Simulation summary

Y<sub>4</sub>AgGa<sub>3</sub> [P6<sub>3</sub>/mmc, no. 194] was studied in r2SCAN, where its average volume per atom equals 25.5 A^3/atom. Bi<sub>2</sub>AlO<sub>5</sub> [Cc, no. 9] was studied in r²SCAN+rVV10, where its average volume per atom equals 12.8 A^3/atom. Within r²SCAN+U, YCoB<sub>2</sub>O<sub>6</sub> [Pbcn, no. 60] (non-spin-polarized) is found to have an average volume per atom of 8.6 A^3/atom. iron(II) sulfide [C2/c, no. 15] was studied in r2SCAN, where its average volume per atom equals 14.9 A^3/atom. Experimentally, FeS (P-62c) has a volume of 15.08 Å³/atom (294 K, diffraction). NiMo2O7 [I41/amd] was studied in r²SCAN+U+rVV10, where its average volume per atom equals 14.9 A^3/atom. Within r2SCAN, Fe<sub>6</sub>SiB [P2<sub>1</sub>/m, no. 11] is found to have an average volume per atom of 11.1 A^3/atom. CoZn<sub>2</sub>Sn [P4<sub>2</sub>/mnm, no. 136] was studied in r²SCAN+rVV10, where its average volume per atom equals 16.7 A^3/atom. nickel polonide [P4/nmm, no. 129] was studied in r²SCAN+rVV10, where its average volume per atom equals 22.5 A^3/atom. CrTiTaS<sub>2</sub> [I4mm, no. 107] was studied in r2SCAN, where its average volume per atom equals 16.4 A^3/atom. Zr<sub>6</sub>ZnO [P-1, no. 2] was studied in r2SCAN, where its average volume per atom equals 19.6 A^3/atom. Sb<sub>2</sub>SiS<sub>5</sub> [C2/c, no. 15] was studied in r²SCAN+rVV10, where its average volume per atom equals 26.0 A^3/atom. NaIn<sub>4</sub>As<sub>3</sub> [P-3m1, no. 164] was studied in r²SCAN+rVV10, where its average volume per atom equals 27.7 A^3/atom. ScW<sub>2</sub>Ge [P-1, no. 2] was studied in r2SCAN, where its average volume per atom equals 17.5 A^3/atom. Ag<sub>2</sub>ZnRuO<sub>4</sub> [Pmma, no. 51] was studied in r2SCAN, where its average volume per atom equals 12.8 A^3/atom. CaFe<sub>8</sub>In<sub>4</sub>V<sub>2</sub>O<sub>24</sub> [C2/m, no. 12] was studied in r²SCAN+U, where its average volume per atom equals 12.1 A^3/atom. Cs2CoO3 [Cmcm] was studied in r2SCAN, where its average volume per atom equals 22.3 A^3/atom. Within r2SCAN, Ba2CuTaTe5 [P-1] is found to have an average volume per atom of 37.8 A^3/atom. Al<sub>3</sub>OF<sub>7</sub> [Pmn2<sub>1</sub>, no. 31] was studied in r2SCAN, where its average volume per atom equals 9.5 A^3/atom. Sc2TiSnO6 [P-3] was studied in r²SCAN+rVV10, where its average volume per atom equals 13.6 A^3/atom. Within r²SCAN+rVV10, LiCaB3As [I4/mmm] is found to have an average volume per atom of 13.6 A^3/atom. Within r2SCAN, AuTaO<sub>4</sub> [Cmmm, no. 65] is found to have an average volume per atom of 14.0 A^3/atom. Within r2SCAN, SrRu<sub>2</sub>Si [I4/mmm, no. 139] is found to have an average volume per atom of 19.7 A^3/atom. Within r²SCAN+rVV10, RhOSe [R-3m, no. 166] is found to have an average volume per atom of 14.9 A^3/atom. Co2IrBi [Pmmn] was studied in r²SCAN+rVV10, where its average volume per atom equals 17.4 A^3/atom.